First-principles data

Sr3MgFe2O6 in P4/mmm | r2SCAN+rVV10 | electronic density of states near the Fermi level (within about 0.4 eV) 0.160 states/eV per atom | spin polarisation of the electronic states near the Fermi level -55.39 % | highest spin magnetic moment among all atomic sites 3.234 μB
S5 Se3 V1 W3 in No. 156, (0001) in-plane biaxial strain of +3% | rev-vdW-DF2 | electronic density of states near the Fermi level (within about 0.4 eV) 0.184 states/eV per atom | spin polarisation of the electronic states near the Fermi level -23.01 % | highest spin magnetic moment among all atomic sites 0.744 μB | energy difference ΔE with respect to the unstrained lattice 24.59 meV atom⁻¹ | mean in-plane stress σ$_{∥}$ (positive = tensile) 6.760 GPa
Co12 Nb3 Ta1 in No. 25, under uniaxial strain of -1.2% in the [010] direction | PBE | electronic density of states near the Fermi level (within about 0.4 eV) 1.045 states/eV per atom
Mn3 O1 Pt1 in No. 115 | r2SCAN | electronic density of states near the Fermi level (within about 0.4 eV) 0.376 states/eV per atom | highest spin magnetic moment among all atomic sites 4.102 μB
Ag2 Ni1 Pd1 in No. 47, non-spin-polarized | PBEsol (remark: doubtful) | electronic density of states near the Fermi level (within about 0.4 eV) 1.018 states/eV per atom
C5 Ge4 Si5 in No. 8 | GFN1-xTB (tight binding) (remark: doubtful: it relaxed to a cell whose proportions differ from the given one's by over 8%) | electronic density of states near the Fermi level (within about 0.4 eV) 0.280 states/eV per atom
B2 Mn5 Si1 in No. 140 | WC | electronic density of states near the Fermi level (within about 0.4 eV) 0.854 states/eV per atom | spin polarisation of the electronic states near the Fermi level 23.59 % | highest spin magnetic moment among all atomic sites 1.675 μB
Al2 Co1 in No. 123 | SCAN | electronic density of states near the Fermi level (within about 0.4 eV) 0.409 states/eV per atom
Al1 B3 P4 in No. 12 | LDA | electronic density of states near the Fermi level (within about 0.4 eV) 0.145 states/eV per atom
Fe1 O2 Sr1 in No. 123, moments aligned ferromagnetically | r2SCAN | electronic density of states near the Fermi level (within about 0.4 eV) 0.316 states/eV per atom | spin polarisation of the electronic states near the Fermi level -65.79 % | highest spin magnetic moment among all atomic sites 3.092 μB [measured: Fe1 O2 Sr1 (P4/mmm): ordered moment 3.6 μB (for Fe, at 10 K, by neutron diffraction, on a powder)]
N4 Nb1 Sc2 Ta1 in No. 156, at 7.5 gigapascals | PBE | electronic density of states near the Fermi level (within about 0.4 eV) 0.118 states/eV per atom
Co2 Pd3 Si10 in No. 139 | PBEsol | electronic density of states near the Fermi level (within about 0.4 eV) 0.261 states/eV per atom
C1 N1 Nb1 Zr1 in No. 99, P4mm configuration, 33% heteroatomic pairs | optB88-vdW | electronic density of states near the Fermi level (within about 0.4 eV) 0.387 states/eV per atom
MoVS4 in P-3m1, -0.5% uniaxial strain along [1-100] | PBE | electronic density of states near the Fermi level (within about 0.4 eV) 0.297 states/eV per atom | spin polarisation of the electronic states near the Fermi level -15.40 % | highest spin magnetic moment among all atomic sites 0.604 μB
C2 Si1 W1 in No. 156, (0001) in-plane biaxial strain of +0.75% | PBEsol | electronic density of states near the Fermi level (within about 0.4 eV) 0.338 states/eV per atom | energy difference ΔE with respect to the unstrained lattice 1.790 meV atom⁻¹ | mean in-plane stress σ$_{∥}$ (positive = tensile) 3.292 GPa
C1 Mo1 S1 Zr1 in No. 186, P3m1 configuration, 100% heteroatomic pairs | PBEsol | electronic density of states near the Fermi level (within about 0.4 eV) 0.491 states/eV per atom | energy relative to the P-6m2 ordering with 100% unlike pairs -6.239 meV atom⁻¹
As1 Ni2 P1 S2 in No. 4 | PBE | electronic density of states near the Fermi level (within about 0.4 eV) 0.508 states/eV per atom
MnB2 in P6/mmm, +1.6% biaxial strain in the (0001) plane, other dimensions held | PBEsol | electronic density of states near the Fermi level (within about 0.4 eV) 0.251 states/eV per atom | highest spin magnetic moment among all atomic sites 2.194 μB | energy difference ΔE with respect to the unstrained lattice 8.513 meV atom⁻¹ | mean in-plane stress σ$_{∥}$ (positive = tensile) 11.09 GPa [measured: unstrained MnB2 (P6/mmm): ordered moment 2.6 μB (for Mn, 77 K)]
Ge2 Si1 Sn1 in No. 156, P3m1 configuration, 75% heteroatomic pairs | PBEsol | electronic density of states near the Fermi level (within about 0.4 eV) 0.119 states/eV per atom | relative energy vs. P31m ordering 15.29 meV atom⁻¹
Hf2 O8 Ti1 V1 in No. 12, (001) in-plane biaxial strain of -1.6% | PBE (remark: doubtful) | electronic density of states near the Fermi level (within about 0.4 eV) 0.256 states/eV per atom | spin polarisation of the electronic states near the Fermi level 98.50 %
Au1 Mn1 Sb1 in No. 119 | PBEsol | electronic density of states near the Fermi level (within about 0.4 eV) 0.282 states/eV per atom | highest spin magnetic moment among all atomic sites 4.046 μB [measured: Au1 Mn1 Sb1 (F-43m): ordered moment 4.2 μB (for Mn)]
skutterudite LaRu$_{4}$P$_{12}$, (001) in-plane biaxial strain of -0.5% | optB88-vdW (remark: doubtful) | electronic density of states near the Fermi level (within about 0.4 eV) 0.186 states/eV per atom
Ga3 Hf1 Ni12 in No. 123, +2% (001) biaxial strain, out-of-plane dimension fixed | PBE (remark: doubtful) | electronic density of states near the Fermi level (within about 0.4 eV) 0.799 states/eV per atom
Bi3 In5 in No. 140, under uniaxial strain of -1.5% in the [110] direction | PBE | electronic density of states near the Fermi level (within about 0.4 eV) 0.524 states/eV per atom | energy difference ΔE with respect to the unstrained lattice 0.875 meV atom⁻¹ | tension-positive uniaxial stress -0.475 GPa